{"formula": "trigonal Pt1 S2 Se2 W1", "sg": "P3̄m1", "xc": "LDA", "calculated band gap [eV]": 0.0}
{"formula": "tetragonal ordered Ge₀.₁₂₅Si₀.₈₇₅", "sg": "P4̄m2", "xc": "PET-OMat-S (machine-learned potential)", "volume [Å³ per atom]": 21}
{"formula": "rhombohedral Bi1 Sb2 Sc1 Te6", "sg": "R3m", "xc": "r2SCAN+D3(BJ)", "energy of formation [eV per atom]": -0.5}
{"formula": "hexagonal Cl1 Mn2 P1", "sg": "P6̄m2", "xc": "MACE-MPA-0 (machine-learned potential)", "lowest optical phonon at the zone centre (negative if imaginary) [cm⁻¹]": 76.99}
{"formula": "B2 MgAu", "sg": "Pm-3m", "case": "at 12 GPa", "experiment": "MgAu (Pm-3m) at ambient pressure: volume = 17.48 Å³/atom (diffraction)", "xc": "PBEsol", "volume [Å³ per atom]": 16}
{"formula": "rhombohedral C5 Si4 Ti1", "sg": "R3m", "xc": "r²SCAN", "calculated smallest direct gap [eV]": 1.800}
{"formula": "tetragonal ordered Sr₀.₅Ca₀.₅CoO₂", "sg": "I4/mmm", "case": "-0.75% equibiaxial strain in (110)", "xc": "PBE", "lattice constant a [Å]": 5.420, "lattice constant c [Å]": 6.789, "density [g/cm³]": 5.155, "mean distance to the nearest neighbour [Å]": 2.071, "shortest distance from Ca to its first shell of neighbours [Å]": 2.550, "longest distance from Ca to its first shell of neighbours [Å]": 2.569}
{"formula": "orthorhombic ordered Hf₀.₂₅Zr₀.₇₅O₂", "sg": "Amm2", "case": "-0.75% equibiaxial strain in (001)", "xc": "PBE", "longest distance from Hf to its first shell of neighbours [Å]": 2.060, "strain normal to the (001) plane [%]": 0.331}